## GaSSeTl, neutral thallium-on-gallium antisite defect (Tl_Ga) in a sheet, 36-atom supercell
HSE06@PBE results
calculated largest gap near E_F: 1.295 eV
calculated electronic gap between occupied and empty levels: 1.295 eV

## GeO6SnZn2 [R3], neutral germanium-on-tin antisite defect (Ge_Sn), 40-atom supercell
HSE06@PBE results
calculated largest gap near E_F: 3.863 eV
calculated electronic gap between occupied and empty levels: 3.863 eV

## Li2NbO6Sb [R3], neutral niobium-on-antimony antisite defect (Nb_Sb), 40-atom supercell
PBEsol results
calculated largest gap near E_F: 2.855 eV
calculated electronic gap between occupied and empty levels: 2.855 eV

## GaAlSb2 [Pm], neutral Li interstitial, 24-atom cell
PBEsol results
calculated largest gap near E_F: 0.421 eV
calculated electronic gap between occupied and empty levels: 0.000 eV

## β-silicon nitride [P6_3/m], oxygen at the nitrogen position (O_N) (site 1 of 2), site fraction 1/16
PBE+D3(BJ) results
calculated largest gap near E_F: 4.075 eV
calculated electronic gap between occupied and empty levels: 0.000 eV
lab value: undoped Si3N4 (amorphous): band gap = 5.0 eV (stoichiometric)

## Hf3N8Si3 [R3], indium at the silicon position (In_Si), site fraction 1/6
HSE06@PBE results
calculated largest gap near E_F: 1.780 eV
calculated electronic gap between occupied and empty levels: 1.230 eV
total magnetization of the cell: 1 μ_B
largest local magnetic moment (spin contribution): 0.197 μ_B

## zircon-type ScPO4 [I41/amd], Ge substituting for P, 1 in 6
PBEsol results
remark: doubtful: the moment doesn't fit the electron count, so bands are partly filled on this k-mesh
calculated largest gap near E_F: 4.404 eV
calculated electronic gap between occupied and empty levels: 0.000 eV
lab value: undoped ScPO4 (I41/amd): optical gap = 7.5 eV (powder, exciton peak in VUV luminescence excitation spectrum)

## phosgenite-type Br2CO3Pb2
HSE06@PBE results
calculated largest gap near E_F: 3.749 eV
calculated electronic gap between occupied and empty levels: 3.749 eV

## Ga2InN3 [P6_3mc]
PBEsol results
calculated largest gap near E_F: 0.555 eV
calculated electronic gap between occupied and empty levels: 0.555 eV

## silicon carbide (SiC) [Cmc2_1], nitrogen at the carbon position (N_C) (site 1 of 2), doped with 6.25% nitrogen and biaxially strained by -1% in the (10-10) plane
r²SCAN+rVV10 results
calculated largest gap near E_F: 2.142 eV
calculated electronic gap between occupied and empty levels: 0.000 eV
lab value: undoped SiC (6H, P63mc): band gap = 2.86 eV (298 K, indirect)

## SSeW [P-6m2], neutral selenium vacancy (V_Se), 24-atom supercell
B3LYP results
calculated largest gap near E_F: 1.726 eV
calculated electronic gap between occupied and empty levels: 1.726 eV
lab value: SSeW (P3m1): optical gap = 1.89 eV (film, 1 layer, 4 K, reflectance contrast and photoluminescence)

## S5Se3Sn4 [P3m1], neutral selenium-on-tin antisite defect (Se_Sn) (site 2 of 4), 36-atom supercell
r²SCAN+rVV10 results
calculated largest gap near E_F: 0.840 eV
calculated electronic gap between occupied and empty levels: 0.840 eV
lab value: undoped SnS1.25Se0.75 (alloy, P-3m1): optical gap = 1.71 eV (300 K, piezoreflectance)

## Sn2HfGeN4 [Cm], Sb substituting for Ge, 1 in 4
PBE results
remark: doubtful
calculated largest gap near E_F: 0.781 eV

## 2H-tungsten diselenide [P6_3/mmc]
LDA results
calculated largest gap near E_F: 0.831 eV
calculated electronic gap between occupied and empty levels: 0.831 eV
lab value: band gap = 1.2 eV (layer-type)

## tungsten disulfide (WS2), neutral tungsten vacancy (V_W) in a sheet, biaxial strain ε_∥ = +1.2%, cell size 36 atoms
LDA results
calculated largest gap near E_F: 0.627 eV
calculated electronic gap between occupied and empty levels: 0.184 eV

## As2BGa [R3m]
HSE06@PBE results
calculated largest gap near E_F: 1.042 eV
calculated electronic gap between occupied and empty levels: 1.042 eV